{"formula": "LiYbW2O8", "sg": "P2/c", "xc": "DFT (PBEsol)", "spin moment at the Yb site [μ_B]": 0.82}
{"formula": "α-Na2MoO4", "experiment": "a = 9.109 Å (298 K, time-of-flight neutron powder diffraction)", "xc": "vdW-DF2", "a-axis length [angstrom]": 9.229}
{"formula": "cubic BaZrO3", "sg": "Pm-3m, No. 221", "experiment": "highest zone-centre phonon 516 cm⁻¹ (cubic perovskite, single crystal, infrared reflectivity with Kramers-Kronig analysis)", "xc": "PBE0", "remark": "without LO-TO splitting", "maximum zone-center phonon frequency (no LO-TO splitting) [cm-1]": 498}
{"formula": "wurtzite CdSe", "sg": "P63mc, No. 186", "experiment": "formation enthalpy -144.8 kJ/mol (hexagonal, 298 K)", "xc": "MACE-MPA-0 (a learned potential that was trained on PBE), at its own relaxed structure and not DFT's", "heat of formation [eV per atom]": -0.64}
{"formula": "antifluorite K2Se", "experiment": "formation enthalpy -372.6 kJ/mol", "xc": "SCAN", "heat of formation [eV per atom]": -1.28}
{"formula": "anti-ReO3 Cu3N", "xc": "DFT-LDA", "remark": "the highest polar mode's", "TO phonon frequency at Γ [cm-1]": 703}
{"formula": "Mo2BC", "sg": "Cmcm", "xc": "BLYP", "bulk modulus B [GPa]": 282}
{"formula": "perovskite KCoF3", "sg": "Pm-3m", "xc": "HSE06 hybrid DFT", "calculated minimum vertical gap between the valence and conduction bands [eV]": 5.13}
{"formula": "ZnSnSb2", "sg": "I-42d", "xc": "PBE+D3", "cell volume per atom [Å3/atom]": 31.3}
{"formula": "EuPd2Si2", "sg": "I4/mmm", "experiment": "a = 4.24, c = 9.863 Å (300 K, powder X-ray diffraction)", "xc": "r2SCAN+rVV10", "a-axis length [angstrom]": 4.206, "unit-cell edge length c [angstrom]": 9.931}
{"formula": "vacancy-ordered double perovskite Cs2SnBr6", "sg": "Fm-3m, No. 225", "xc": "PBE0", "heat of formation [eV per atom]": -1.39}
{"formula": "hexagonal Hg3AsS4Cl", "sg": "P63mc, No. 186", "xc": "vdW-DF3-opt2", "cell volume per atom [Å3/atom]": 24.2}
{"formula": "Li2Pt3B", "sg": "P4332", "xc": "optB86b-vdW", "heat of formation [eV per atom]": -0.55}
{"formula": "smithsonite (ZnCO3)", "experiment": "formation enthalpy -194.2 kcal/mol (298 K)", "xc": "DFT (PBE)", "heat of formation [eV per atom]": -1.40}
{"formula": "stibnite Sb2S3", "sg": "Pnma, No. 62", "xc": "HSE06 hybrid DFT", "remark": "without LO-TO splitting", "maximum zone-center phonon frequency (no LO-TO splitting) [cm-1]": 360}
{"formula": "monoclinic Zn2MoO4(TeO3)", "sg": "P21, No. 4", "case": "based on the r2SCAN crystal structure", "xc": "QSGW", "calculated minimum vertical gap between the valence and conduction bands [eV]": 6.75}
{"formula": "B2 RuGa", "sg": "Pm-3m, No. 221", "xc": "r2SCAN+D3", "spin moment at the Ru site [μ_B]": 0.00}
{"formula": "cubic Co3Al2Si3O12", "sg": "Ia-3d, No. 230", "xc": "rev-vdW-DF2", "C33 [GPa]": 295, "C44 [GPa]": 84.7, "C66 [GPa]": 84.7}
{"formula": "Cu2MnAl Heusler alloy", "sg": "Fm-3m", "experiment": "saturation moment per atom 0.9 μB", "xc": "HSEsol", "magnetic moment [μ_B/atom]": 1.02}
{"formula": "geikielite (MgTiO3)", "sg": "R-3", "experiment": "volume 10.25 Å³/atom (diffraction)", "xc": "vdW-DF2", "cell volume per atom [Å3/atom]": 10.9}
{"formula": "dioptase (CuSiO3·H2O)", "experiment": "band gap 3.8 eV (rhombohedral dioptase, hexahydrate, powder, 300 K, UV-VIS reflectance)", "xc": "r2SCANh", "calculated minimum vertical gap between the valence and conduction bands [eV]": 3.44}
{"formula": "hexagonal TiB2", "experiment": "volume 8.59 Å³/atom (diffraction)", "xc": "SCAN", "cell volume per atom [Å3/atom]": 8.5}
{"formula": "rock-salt YbSe", "experiment": "band gap 1.35 eV (lower end of a quoted experimental range)", "xc": "HSE06 hybrid DFT", "calculated band gap Eg [eV]": 1.26}
{"formula": "scheelite-type BaMoO4", "sg": "I41/a, No. 88", "xc": "DFT (PBEsol)", "ε∞": 3.67}
{"formula": "rutile MgF2", "sg": "P42/mnm", "case": "on the r2SCAN structure", "experiment": "band gap 12.4 eV (reflectance)", "xc": "G0W0 from r2SCAN", "calculated band gap Eg [eV]": 12.57}
{"formula": "scheelite-type BaWO4", "sg": "I41/a, No. 88", "case": "based on the r2SCAN crystal structure", "xc": "HSE06 with spin-orbit coupling", "calculated minimum vertical gap between the valence and conduction bands [eV]": 6.34}
{"formula": "cubic BaSnO3", "sg": "Pm-3m", "experiment": "static permittivity 18 (perovskite, 298 K)", "xc": "r2SCAN+D3", "static dielectric constant κ": 17.8}
{"formula": "hexagonal close-packed Zn", "experiment": "a = 2.664, c = 4.945 Å (hcp)", "xc": "HSE06+D3", "a-axis length [angstrom]": 2.595, "unit-cell edge length c [angstrom]": 4.879}
{"formula": "calcite-type FeCO3", "experiment": "ordered moment 5 μB (calcite type, for Fe, neutron diffraction)", "xc": "vdW-DF-cx", "spin moment at the Fe site [μ_B]": 3.34}
{"formula": "enargite-type Cu3PS4", "case": "based on the r2SCAN crystal structure", "xc": "HSE06 hybrid DFT", "calculated band gap Eg [eV]": 2.24}
{"formula": "spinel ZnMn2O4", "xc": "HSE06+D3", "remark": "the highest polar mode's", "TO phonon frequency at Γ [cm-1]": 637}
{"formula": "spinel HgCr2Se4", "experiment": "Debye temperature 540 K (spinel, high temperature range)", "xc": "r2SCAN meta-GGA", "longitudinal sound speed cl [km s⁻¹]": 4.09, "shear sound velocity [km s⁻¹]": 2.05, "Debye temperature [K]": 239}